| compound | symmetry | system | theory | volume [Å³/atom] | experiment |
|---|---|---|---|---|---|
| LiAlO2 | P3m1 | - | r2SCAN | 9.8 | LiAlO2 (P41212): volume 10.52 Å³/atom (diffraction) |
| AlAsIn<sub>2</sub>P<sub>2</sub> | Imm2, orthorhombic | -3% uniaxial deformation along [010] | MACE-MPA-0 (machine-learned potential) | 25.1 | - |
| O<sub>4</sub>Re<sub>3</sub> | R-3m, rhombohedral | - | MACE-MPA-0 (machine-learned potential) | 10.4 | - |
| spinel CoNi<sub>2</sub>S<sub>4</sub> | Fd-3m, cubic | pressure: 12 GPa | PET-OMat-S (machine-learned potential) | 13.6 | - |
| CdMg<sub>2</sub>O<sub>6</sub>Zn<sub>3</sub> | P3m1, trigonal | - | MACE-MPA-0 (machine-learned potential) | 10.5 | - |
| GeNi<sub>2</sub>SiTi<sub>2</sub> | P2<sub>1</sub>/m, monoclinic | under biaxial strain of +0.5% in the (010) plane | PET-OMat-S (machine-learned potential) | 13.6 | - |
| tetragonal OPb | - | - | PET-OMat-S+D3(BJ) (machine-learned potential) | 20.1 | volume 19.84 Å³/atom (diffraction) |
| AlAsGaSb | R3m, rhombohedral | - | LDA | 25.1 | - |
| AuInO | Cmme, orthorhombic | pressure: 9 GPa | PBEsol | 16.9 | - |
| Pt<sub>3</sub>Se<sub>8</sub>Zr | C2/m, monoclinic | -1.5% uniaxial deformation along [001] | PBE+D3(BJ) | 21.3 | - |
| Al<sub>3</sub>Co | Pm-3m, cubic | +1.2% uniaxial deformation along [111] | EAM (force field) | 14.5 | - |
| CoGa<sub>5</sub>Ti | P4/mmm, tetragonal | - | PBE | 15.5 | - |
| GeO<sub>8</sub>Si<sub>3</sub> | P321, trigonal | ordered, space group P321, 50% unlike pairs | SevenNet-l3i5 (machine-learned potential) | 16.7 | - |
| GeSi | Pmma, orthorhombic | - | GFN1-xTB (tight binding) | 23.1 | - |
| Pb2SnHf3O9 | P4/mmm | - | PBE | 14.3 | - |
| Ga3AlO6 | Cm | - | GFN1-xTB (tight binding) | 11.1 | - |